DFT results

Cd₃ZnS₂Te₂ (P3m1, #156) (pressure: 1.5 GPa) was studied in r2SCANh, where its calculated minimum vertical band gap equals 1.083 eV. TlSbTeO₆ (P312, #149) (+1% (0001) biaxial strain) was studied in HSEsol, where its calculated minimum vertical band gap equals 2.918 eV. Within hybrid DFT (HSE06), LiCaCoH₆ (F-43m, #216) (-1% (110) biaxial strain) is found to have a calculated minimum vertical band gap of 4.507 eV. Mg4HfSiO8 (F-43m) was studied in WC, where its calculated minimum vertical band gap equals 4.145 eV. Within WC, MgHgS₂ (P3m1, #156) is found to have a calculated minimum vertical band gap of 0.695 eV. Within rVV10, Hf₃Zr₂SSe₉ (P3m1, #156) is found to have a calculated minimum vertical band gap of 1.072 eV. CsScSe2 (C2/c) was studied in DFT (PBEsol), where its calculated minimum vertical band gap equals 2.102 eV. WSTe (R3m) (-1.5% biaxial strain in the (0001) plane) was studied in HSE06+D3(BJ), where its calculated minimum vertical band gap equals 2.024 eV. BaCaBiF (P4/nmm, #129) was studied in DFT (PBEsol), where its calculated minimum vertical band gap equals 1.035 eV. Within DFT (r2SCAN), Mg₂Nb₂O₇ (C2/m, #12) is found to have a calculated minimum vertical band gap of 3.997 eV. Within DFT (r2SCAN), ringwoodite (Mg₂SiO₄) (-1.5% axial strain in the [111] direction) is found to have a calculated minimum vertical band gap of 6.060 eV. As measured, unstrained Mg2SiO4 (forsterite, Pnma) has a band gap of 8.7 eV (300 K, normal-incidence specular reflectance). alpha-SnS (Pnma) (-2.25% uniaxial strain along [010], other dimensions held) was studied in B3PW91, where its calculated minimum vertical band gap equals 2.159 eV. As measured, unstrained SnS (orthorhombic alpha, Pnma) has a smallest direct gap of 1.5 eV. ScAl3N4 (P3m1) (+1% biaxial strain in the (0001) plane) was studied in DFT (PBEsol), where its calculated minimum vertical band gap equals 3.044 eV. Within HISS, SnO (Pca2₁, #29) (pressure: 4 GPa) (remark: doubtful: the cell's symmetry or starting geometry may have kept it from a lower structure) is found to have a calculated minimum vertical band gap of 2.542 eV. Experiment gives SnO (P4/nmm) at ambient pressure a smallest direct gap of 2.27 eV. Within DD-r2SCANH, MgHgSe₂ (I-42d, #122) is found to have a calculated minimum vertical band gap of 2.000 eV. Within r2SCAN+rVV10, SrNbNO₂ (I4cm, #108) (-1% axial strain in the [110] direction) is found to have a calculated minimum vertical band gap of 1.879 eV. Experiment gives unstrained SrNbNO2 (perovskite, I4/mcm) a band gap of 1.8 eV (powder, UV-vis diffuse reflectance spectroscopy). ZnSiPSb (Cc, #9) (+1.5% (001) biaxial strain, out-of-plane dimension fixed) was studied in hybrid DFT (HSE06), where its calculated minimum vertical band gap equals 1.432 eV. HgSiPH (P3m1, #156) was studied in hybrid DFT (HSE06), where its calculated minimum vertical band gap equals 2.053 eV. Al₃BN₃P (P3m1, #156) (using the Ga₃BN₃P cell parameters) was studied in HISS, where its calculated minimum vertical band gap equals 2.758 eV. KSnAlF6 (P1) was studied in DD-r2SCANH, where its calculated minimum vertical band gap equals 8.457 eV. Within r2SCANh, tetrarooseveltite (BiAsO₄) is found to have a calculated minimum vertical band gap of 4.542 eV. ZrO₂ (P4₂/nmc, #137) (+2% (100) biaxial strain) was studied in hybrid DFT (HSE06), where its calculated minimum vertical band gap equals 5.729 eV. Measurements on ZrO2 (tetragonal, P42/nmc) find a smallest direct gap of 5.87 eV (film, nanostructure, 5 nm layers in Al2O3 nanolaminate, Al2O3 absorption subtracted, optical transmission and reflection). Within DFT (PBEsol), MgCd₂HgS₄ (I-42m, #121) (+1% (001) biaxial strain) is found to have a calculated minimum vertical band gap of 1.069 eV. Within GAM, Bi₂OS₂ (P4/nmm, #129) (shear strain of +4.5% between the [001] and [100] directions) is found to have a calculated minimum vertical band gap of 1.069 eV. Experiment gives unstrained Bi2OS2 (tetragonal layered, CeOBiS2 type, P4/nmm) a band gap of 0.99 eV (powder, diffuse reflectance).